Simulation summary

BaPbZr2O6 (space group P4/mmm) | HSE06@PBE | calculated bandgap 4.67 eV
Cd2Zn3S5 (space group R3m), +1.2% biaxial strain in the (0001) plane | PBE | calculated bandgap 1.31 eV
Al5Cu3Pt2 (space group P4/mmm, #123), (001) biaxial strain, ε = +0.75% | revPBE | calculated bandgap 0.00 eV
gallium selenide (space group C2/m, #12) | rev-vdW-DF2 | calculated bandgap 0.51 eV; vs measured: GaSe (phase not stated): band gap 2.0 eV
NbBiSr2O6 (space group I4/m, #87), at 7.5 GPa | HSE06@PBE | calculated bandgap 3.29 eV
Si2CO6 (space group C2, #5), [010] axis strained by +2.4%, remaining dimensions unchanged | GW (G0W0@PBE) | calculated bandgap 9.23 eV
AlGaN2 (space group P3m1, #156) | HSE06 | calculated bandgap 4.01 eV
GeSi2N4 (space group R3m, #160) | PBE | calculated bandgap 2.60 eV
Zn2Cd4S3Se3 (space group P3m1, #156), shear strain of +4.5% between the [11-20] and [0001] directions | PBE+D3 | calculated bandgap 0.72 eV
Al2InScO6 (space group P-3m1, #164) | HSE06 | calculated bandgap 4.63 eV
OsCa2H6 (space group Fm-3m, #225), in the Sr2OsH6 lattice | HSE06@PBE | calculated bandgap 3.78 eV
zirconium triselenide (space group P2_1/m, #11) | r2SCAN+D3(BJ) | calculated bandgap 0.61 eV; vs measured: optical gap 1.25 eV (ZrSe3 type)
Cd2Y2KCsN4 (space group I-42m, #121), (001) biaxial strain, ε = -0.8% | PBEsol | calculated bandgap 0.26 eV
B3 zinc oxide | PBE | calculated bandgap 0.76 eV; vs measured: band gap 3.27 eV (zinc blende)
Co6GeSi5 (space group Pmm2), -2.25% uniaxial strain along [001] | PBEsol | calculated bandgap 0.00 eV
cubic perovskite PbSnO3 (space group Pm-3m) | revTPSS | calculated bandgap 1.47 eV; vs measured: PbSnO3 (Fd-3m): band gap 2.8 eV (powder, UV-vis diffuse reflectance)